DFT results

Crystal; Symmetry; System; Theory; Remark; Result; lab value
Au₃CsO₂; P3̄m1; constrained to the CsAg₃O₂ lattice; DFT (PBE); -; "nearest-neighbor distance averaged over all atoms 2.343 angstrom; average nearest-neighbor distance at the 2-coordinate Au site 2.065 angstrom"; -
VMoP₂F₂; P6̄m2; -; rev-vdW-DF2; -; volume per atom 14.1 A^3/atom; -
silicon (Si); I4/mmm; -; SCC-DFTB (tight binding); doubtful: it relaxed to a cell whose proportions differ from the given one's by over 8%; volume per atom 16.8 A^3/atom; Si (Fd-3m): volume = 20.02 Å³/atom (298 K, diffraction)
palladium silicide (Pd₂Si); I4/mmm; -; DFT (PBE); -; calculated bandgap energy 0.00 eV; Pd2Si (P-62m): band gap = 0 eV (a metal, no gap)
NbTaAsP; Imm2; under biaxial strain of +1.5% in the (001) plane; DFT (r2SCAN); -; "unit cell dimension a 3.427 angstrom; unit-cell parameter b 3.454 angstrom; length of lattice vector c 11.45 angstrom; density 9.306 g/cm3; nearest-neighbor distance averaged over all atoms 2.570 angstrom; minimum first-shell coordination distance d_min of Nb 2.592 angstrom"; -
C14 Zn₂Ti; P6₃/mmc; -; PET-OMAD-S (machine-learned potential); -; formation energy per atom -0.21 eV per atom; -
B2AsSb; Pmm2; -; DFT (r2SCAN); -; "density 5.723 g/cm3; nearest-neighbor distance averaged over all atoms 2.155 angstrom; unit cell dimension a 3.548 angstrom; unit-cell parameter b 3.548 angstrom; length of lattice vector c 15.10 angstrom; average nearest-neighbor distance at the 4-coordinate B site 2.176 angstrom"; -
NbTaLi₂O₆; P4/mmm; -; MACE-MPA-0 (machine-learned potential); -; formation energy per atom -2.60 eV per atom; -
Re3V3Pt2; P-6m2; -; PET-OMat-S (machine-learned potential); -; volume per atom 14.6 A^3/atom; -
Ga2Al2AsSb3; R3m; -1% biaxial strain in the (0001) plane; MACE-MPA-0 (machine-learned potential); -; volume per atom 28.0 A^3/atom; -
Co₂Mo; Fd3̄m; +0.75% uniaxial strain parallel to [001]; DFT-LDA; -; magnetic moment per atom 0.00 μ_B/atom; -
Sn₂BiKO₆; Fm3̄m; -; MACE-MPA-0 (machine-learned potential); -; "polycrystalline shear modulus in the Voigt-Reuss-Hill approximation 82.51 GPa; VRH-averaged elastic modulus E 211.7 GPa; C11 290.8 GPa; C12 98.51 GPa; C44 74.48 GPa; VRH Poisson's ratio 0.283"; -
FeRbAsO₄; Pna2₁; -; PBE+U; -; volume per atom 18.2 A^3/atom; -
rhombohedral barium titanate; R3m; under biaxial strain of -0.8% in the (101̄0) plane; hybrid DFT (HSE06); -; calculated minimum direct energy gap 4.398 eV; unstrained BaTiO3 (P4mm): smallest direct gap = 3.05 eV (298 K, optical absorption)
Zn₂Pb₂Se₂TeS; P3m1; -; optB88-vdW; -; reciprocal of the direction-averaged inverse hole effective mass 0.549 m_e; -
AgOsS₃; R3c; -; LDA (VWN); -; density of electronic states g(E) within roughly 0.2 eV on either side of the Fermi level 0.687 states/eV per atom; -
NbTaN2; P-3m1; on the lattice of HfTaN2; DFT (PBE); without LO-TO splitting; highest optical phonon frequency at Γ 458 cm-1; -
antiperovskite PtCr₃N; -; non-spin-polarized; WC; -; density of electronic states g(E) within roughly 0.4 eV on either side of the Fermi level 1.310 states/eV per atom; -
tantalum pentoxide (Ta₂O₅); Pmm2; -; DFT (PBEsol); -; calculated bandgap energy 1.97 eV; Ta2O5 (phase not stated): band gap = 3.9 eV
FeCo3S8; R-3; -1% biaxial strain in the (0001) plane; HSEsol; -; maximum site-projected spin moment 1.048 μ_B; -
NbVO5; Cm; -1.5% biaxial strain in the (001) plane; LAK; -; CBM effective mass 1.66 m_e; -
BaGeCl₄; P4/nmm; -; rev-vdW-DF2; -; "unit cell dimension a 5.211 angstrom; length of lattice vector c 11.80 angstrom; density 3.646 g/cm3; nearest-neighbor distance averaged over all atoms 2.720 angstrom"; -
Ni3Fe; R-3m; -; LAK; -; "density of electronic states g(E) within roughly 0.2 eV on either side of the Fermi level 0.786 states/eV per atom; mean Fermi velocity ⟨vF⟩ 3.995 10⁵ m/s; spin polarization near the Fermi level -68.83 %; maximum site-projected spin moment 2.865 μ_B"; Ni3Fe (Pm-3m): ordered moment = 3 μB (for Fe, ordered alloy, approximate value, neutron scattering)
Ag₃LiCl₂Br₂; P4mm; -; PW91; doubtful: it includes the strain energy of another functional's geometry; formation energy per atom -0.76 eV per atom; -